crystal, space group, case, expt., functional, remark, cell volume per atom [Å3/atom]
RuFe2Pt, No. 123, -, -, SevenNet-0 (machine-learned potential), not the ground state, 13.7
Cd3SSe2, No. 8, uniaxial [001] strain of -1.5%, -, DFT (PBEsol), -, 26.9
PbSrHf2O6, No. 123, under 12 GPa, -, DFT (PBE), -, 13.3
TaW2N3, P-3m1, at 9 GPa, -, DFT (r2SCAN), -, 10.2
hcp Fe, No. 194, -, "Fe (Im-3m): volume 11.70 Å³/atom (8 K, diffraction)", DFT (PBE), -, 10.3
GeSiN2O, No. 8, uniaxial [100] strain of +1.5%, -, DFT (PBEsol), -, 13.0
TiWVC2, No. 160, +2.4% isotropic strain within the (0001) plane, -, DFT (r2SCAN), -, 11.5
Ag, No. 225, -, volume 17.06 Å³/atom (diffraction), SCC-DFTB (tight binding), -, 19.3
PtNi5Al2, No. 166, under 2 GPa, -, DFT (PBE), -, 12.0
Ba6ZrSnO2, No. 123, -, -, DFT (LDA), -, 30.8
PbCdSe2, No. 166, -, -, SevenNet-l3i5 (machine-learned potential), -, 26.6
Rb2Na3FeO4, No. 72, -, -, PBE+U, -, 18.8